DFT results

Formula	Space group	System	Functional	Remark	Result	experimental value
V₈BaO₁₆	P1̄	-	r2SCAN+U	the magnetic order is undecided	net moment 0.40 μB/atom	-
V₂ZrK₂O₈	P3̄m1	no spin	r2SCAN+U	-	density 2.72 g/cm³	-
NiZr₂P	P2₁/m	-	r2SCAN, for the best-conducting or the mean polarisation	above a zero of ε1 at 1.69 eV that is too damped to count	energy of the lowest plasmon for the best-conducting or the mean polarisation 18.07 eV	-
Nb₂InS₄	Imm2	-	G₀W₀@r2SCAN	-	narrowing of the bands at the Fermi level by G0W0 from r2SCAN -7 %; occupied bandwidth by G0W0 from r2SCAN 7.19 eV; quasiparticle weight Z at the Fermi level by G0W0 from r2SCAN 0.641	-
Al₅Rh	I4/mcm	-	DFT (r2SCAN)	-	density 4.01 g/cm³; energy above competing phases 13 meV/atom; cohesive energy 4.37 eV/atom; states at Fermi level 0.29 per eV per atom	-
NiAs-type ScTe	P63/mmc	-	r2SCAN+rVV10, harmonic	-	root-mean-square displacement of Te along one axis at 298 K by r2SCAN with dispersion forces 0.086 Å	-
InZn₂CuSe₄	I4̄2m	-	Boltzmann equation in r2SCAN+rVV10	-	share of the lattice thermal conductivity that is tunnelling between modes at 300 K by the Boltzmann equation in r2SCAN 1.80 %; ratio of the best direction's lattice thermal conductivity to the worst's at 300 K by the Boltzmann equation in r2SCAN 1.00; lattice thermal conductivity in its worst direction at 300 K by the Boltzmann equation in r2SCAN 8.77 W/(m K); mean width of the phonons, as a share of their frequency, in r2SCAN with dispersion forces at 300 K 1.9 %; mean lattice thermal conductivity at 300 K by the Boltzmann equation in r2SCAN 8.78 W/(m K)	-
RhFeCa₃O₆	R3̄c	-	DFT (r2SCAN)	-	density 4.79 g/cm³; energy above competing phases 15 meV/atom; cohesive energy 5.42 eV/atom	-
Co₂FeMn	P4/mmm	-	OFR2	-	largest atomic moment 2.94 μB; magnetisation 2.32 T; size of the spin polarisation at Fermi level 70 %; lead of parallel spins over the best other order 159 meV per magnetic atom	-
MnAc₂O₅	Pnma	temperature: 300, mass of: Mn, mass: 192.2	Boltzmann equation in r2SCAN, with Mn's mass set to 192.2	without scattering by spins	lattice thermal conductivity along b at 300 K by the Boltzmann equation in r2SCAN, with one element's mass changed 2.43 W/(m K); lattice thermal conductivity along c at 300 K by the Boltzmann equation in r2SCAN, with one element's mass changed 1.27 W/(m K)	-
TiPdGe	P-62m	(10-10) surface	DFT (r2SCAN)	-	surface energy 1.79 J/m2	-
AgLaSb₂	P4/nmm	(101) surface plane	DFT (r2SCAN)	-	surface energy 0.82 J/m2	-
BiO₂ (dibismuth tetroxide)	C2/c	-	a photodiode's simulation (drift-diffusion, with HSE06's gap and AMSET on r2SCAN's bands)	-	photodiode bandwidth 1.47 GHz; bandwidth-efficiency product 1.47 GHz; saturation current density 213.6 A/cm²; quantum efficiency at 355 nm 100 %	-
Zn₃Se₂S	Cc	-	DFT (r2SCAN)	-	shear modulus 32 GPa; Young's modulus 83 GPa	-
InGeO3	P-31m	-	derived from AMSET without the carriers' screening of phonons (r2SCAN's bands fitted to HSE06's, with spin-orbit coupling), and from the phonons' Boltzmann equation (r2SCAN)	-	peak figure of merit with electrons at 900 K for the lattice scaled from 300 K 0.0369	-
SnS (stannous sulfide)	Pnma	-	HSE06+D3	-	volume 23.1 Å³/atom	volume = 24.19 Å³/atom (diffraction)
Sn₂ZrSe₄	Pbam	-	hybrid DFT (HSE06)	-	calculated band gap 1.01 eV	-
chalcopyrite ZnSnP2	I-42d	-	Boltzmann equation in r2SCAN	-	share of the lattice thermal conductivity that is tunnelling between modes at 300 K by the Boltzmann equation in r2SCAN 0.45 %; ratio of the best direction's lattice thermal conductivity to the worst's at 300 K by the Boltzmann equation in r2SCAN 1.02; lattice thermal conductivity in its worst direction at 300 K by the Boltzmann equation in r2SCAN 37.85 W/(m K); mean width of the phonons, as a share of their frequency, at 300 K by the Boltzmann equation in r2SCAN 0.36 %; mean lattice thermal conductivity at 300 K by the Boltzmann equation in r2SCAN 38.13 W/(m K)	thermal conductivity = 4.2 W/(m K) (polycrystal, 300 K, flash thermal diffusivity)
orthorhombic zinc germanium dinitride	Pna2₁	-	r2SCAN+rVV10	-	lattice thermal conductivity along a at 300 K by the Boltzmann equation in r2SCAN 64.75 W/(m K); lattice thermal conductivity along b at 300 K by the Boltzmann equation in r2SCAN 66.55 W/(m K); lattice thermal conductivity along c at 300 K by the Boltzmann equation in r2SCAN 69.21 W/(m K); free path beyond which half of the heat is carried at 300 K by the Boltzmann equation in r2SCAN 468.1 nm; mean lattice thermal conductivity with one isotope of each element at 300 K by the Boltzmann equation in r2SCAN 72.56 W/(m K); share of the heat-carrying phonons' scattering that is by four-phonon collisions at 300 K by the Boltzmann equation in r2SCAN 3.7 %	-
Ca₂Sr₂As₂O	I4/mmm	-	hybrid DFT (HSE06)	-	calculated band gap 1.75 eV	-
Y₂SrO₂	I4/mmm	wavelength: 1550, thickness: 10	DFT (PBEsol)	-	least plasma energy over polarisations 1.33 eV; ratio of the second-greatest to the greatest of the three principal plasma energies 1; width of the clear window above the lowest plasmon 0.00 eV; reflectance at 1550 nm 66 %; plasmonic quality −ε1/ε2 at 1550 nm 2.05; lightness L* 62	-
In₃Mg₅K₂	I4/mmm	-	r2SCAN with the coupling to phonons	-	Sommerfeld coefficient γ in r2SCAN, with any correction for spin-orbit coupling 8.84 mJ/(mol K²)	-
Bi₂AuRh	P3̄m1	-	the Boltzmann equation for a metal (on r2SCAN's electron-phonon coupling, with PBEsol's spin-orbit correction)	-	mean free path of electrons at 300 K in r2SCAN, with any correction for spin-orbit coupling 4.9 nm; phonon-limited resistivity at 300 K in r2SCAN, with any correction for spin-orbit coupling 26.76 μΩ cm; resistivity at 300 K of a square wire 8 nm wide in r2SCAN, with any correction for spin-orbit coupling 34.2 μΩ cm; Drude lifetime of the electrons at 300 K 6.6 fs; ratio of the highest to the lowest resistivity by direction in r2SCAN, with any correction for spin-orbit coupling 1.99; phonon-limited resistivity at 300 K along the best direction in r2SCAN, with any correction for spin-orbit coupling 22.33 μΩ cm	-
Al₂MgLi₆	R3̄m	-	DFT (r2SCAN)	-	calculated band gap 0.00 eV	-